Formula & Space group & Case & Method & Result & experiment \\
\hline
PdAu & #166 & - & DFT-r2SCAN & cell volume per atom 16.2 Å³/atom & - \\
Sr2PdO3 & Immm & +0.75% biaxial strain in the (100) plane & DFT-PBE & cell volume per atom 15.7 Å³/atom & unstrained Sr2PdO3 (Immm): volume = 15.10 Å³/atom (diffraction) \\
TiHf2CN2 & #164 & - & WC & calculated Eg 0.00 eV & - \\
K2AuMnF6 & Fm-3m & - & LAK & DOS within ~0.2 eV of EF 0.139 states/eV per atom; spin polarization ratio near the Fermi energy 100 %; largest local magnetic moment (spin contribution) 3.952 μ_B & - \\